With HSEsol, we obtain for 4H diamond (C) a calculated bandgap of 5.66 eV. In experiments on C (diamond), the band gap is 5.5 eV (indirect, CVD diamond, EELS).

Calculations on Fe in Fm-3m, cubic with DFT-PBEsol (remark: doubtful) yield an atomic volume of 9.8 Å³/atom. In the lab, Fe (Im-3m) shows a volume of 11.84 Å³/atom (diffraction).

Calculations on a L10 FePt(110) slab (7.6-Å-thick slab) with DFT-PBEsol yield a density of electronic states g(E) within roughly 0.2 eV on either side of the Fermi level of 1.120 states/eV per atom, a spin polarisation of the electronic states near the Fermi level of -52.43 % and a maximum local spin moment of 3.047 μB.

Calculations on a titanium-on-scandium substitution in Sc2O2S in P63/mmc, hexagonal (doped with 25% titanium) with hybrid DFT (HSE06) yield a calculated width of the largest electronic gap close to E_F of 1.419 eV, a calculated electronic gap between occupied and empty levels of 0.000 eV, a net spin magnetisation per cell of 1 μB and a maximum local spin moment of 0.852 μB.

With DFT-PBEsol, we obtain for an Al5CuNiPt2(11-20) slab in P3m1, trigonal (8.1-Å-thick slab) a vacuum work function of 4.60 eV.

Calculations on a neutral Se-on-Te antisite (site 1 of 2) in a sheet of Al8Te4SeS3 (32-atom cell) with DFT (r2SCAN) (remark: doubtful) yield an electron affinity of 3.76 eV.

Calculations on a neutral Bi-on-Sb antisite in a sheet of Bi4Sb2Te9 (30-atom cell) with DFT (LDA) yield a VBM depth below vacuum of 5.45 eV.

With SevenNet-0+D3(BJ) (machine-learned potential), we obtain for ordered Hf0.5Ti0.5NBr0.25Cl0.75 in Pm, monoclinic an atomic volume of 18.4 Å³/atom.

With PET-OMat-S (machine-learned potential), we obtain for neutral antisite cobalt on the chromium sublattice (next to 1 Co and 3 Ni) in NiCoCr2Sb2 in R3m, rhombohedral (24-atom simulation cell, with respect to the elemental phases) a formation energy of 0.32 eV.

Calculations on a neutral oxygen vacancy in rutile SnO2 in P42/mnm, tetragonal (Sn-rich environment, 24 atoms per supercell) with PBE+D3 yield a formation energy of 1.45 eV.

Calculations on a GaRu3(100) slab in I4/mmm, tetragonal (3.7-Å-thick slab) with DFT (LDA) yield a vacuum work function of 4.97 eV.

With DFT-PBEsol, we obtain for Ga2HgTe4 in I-42m, tetragonal a B_0 of 33 GPa.

With HSE06@PBE, we obtain for a w-BN(11-20) slab (10.2-Å-thick slab) a calculated bandgap of 5.51 eV. As measured, bulk BN (hexagonal, P63/mmc) has a band gap of 6.4 eV (approximate).

With BLYP+D3(BJ), we obtain for a neutral S interstitial in CdZnS2 in P63mc (32-atom cell) a calculated width of the largest electronic gap close to E_F of 1.147 eV and a calculated electronic gap between occupied and empty levels of 1.147 eV.

With r²SCAN+rVV10, we obtain for a PdSe(11-20) slab in P63/mmc, hexagonal (7.6-Å-thick slab) a density of electronic states g(E) within roughly 0.4 eV on either side of the Fermi level of 0.550 states/eV per atom.

With r²SCAN+rVV10, we obtain for neutral antisite lithium on the rhodium sublattice (14-fold site) in BiRh4ZrLi2 in R-3m, rhombohedral (32 atoms per supercell) a density of electronic states g(E) within roughly 0.4 eV on either side of the Fermi level of 0.349 states/eV per atom.

Calculations on an ordered Cs0.5Na0.5F(11-20) slab in R-3m, rhombohedral (5.7-Å-thick slab) with HSEsol yield an electron affinity of 0.96 eV.

Calculations on the (0001) surface of ScHf3 in P63/mmc (7.6 Å film) with DFT-PBE yield a specific surface energy of 1.74 J/m2.

With r²SCAN+D3(BJ), we obtain for a 2D sheet of ordered SnS1.5Se0.5 in P21/m, monoclinic (2L) an electron affinity of 5.19 eV.

With RPBE, we obtain for SnHfZr2Pb4O12 in I4mm, tetragonal a reciprocal of the direction-averaged inverse hole effective mass of 0.829 m₀.

Calculations on an ordered W0.5Mo0.5(100) slab in Cmmm, orthorhombic (9.4-Å-thick slab) with DFT-PBE yield a density of electronic states g(E) within roughly 0.2 eV on either side of the Fermi level of 0.976 states/eV per atom.

Calculations on a neutral boron self-interstitial in YB6 in Pm-3m, cubic (Y-rich environment, 28 atoms per supercell) with MACE-MPA-0 (machine-learned potential) yield a formation energy of 3.46 eV.

Calculations on LiGd in Pm-3m, cubic with r²SCAN+D4 yield a total magnetic moment per atom of 4.32 μB per atom.

Calculations on TaAl in Cmmm with DFT-PBE yield a density of electronic states g(E) within roughly 0.2 eV on either side of the Fermi level of 0.358 states/eV per atom and an average Fermi velocity of 5.649 10⁵ m/s.

With DFT-PBE, we obtain for Ga2TeS in Pmn21 (remark: doubtful) a static k value of 14.4.

With DFT-PBEsol, we obtain for Mo2CrN3 in P-6m2 a B_0 of 374 GPa.

With PBEsol+D3(BJ), we obtain for a silicon-on-arsenic substitution (site 3 of 8) in As4P in Cm, monoclinic (site fraction 1/24) a density of electronic states g(E) within roughly 0.4 eV on either side of the Fermi level of 0.167 states/eV per atom.

Calculations on ordered Zr0.5Hf0.5O2 in P-4m2, tetragonal with DFT-PBEsol yield a cell length a of 3.569 Å and a c-axis lattice parameter of 5.154 Å.

Calculations on MoTaN in P4/nmm, tetragonal with DFT-PBEsol yield a density of electronic states g(E) within roughly 0.4 eV on either side of the Fermi level of 0.285 states/eV per atom.

Calculations on neutral antisite carbon on the silicon sublattice (site 1 of 2) in NbSi2C3 in P3m1, trigonal (24 atoms per supercell) with SCAN yield a density of electronic states g(E) within roughly 0.4 eV on either side of the Fermi level of 0.251 states/eV per atom.

With DFT-PBEsol, we obtain for the (100) surface of Ag2CuSn in Pmn21 (6.9 Å film) a vacuum work function of 4.55 eV.

Calculations on an aluminum-on-nickel substitution (site 3 of 3) in Ni3TeO6 in R3, rhombohedral (site fraction 1/12) with r²SCAN+rVV10 (remark: doubtful: the moment doesn't fit the electron count, so bands are partly filled on this k-mesh) yield a net spin magnetisation per cell of 5.519 μB and a maximum local spin moment of 1.632 μB.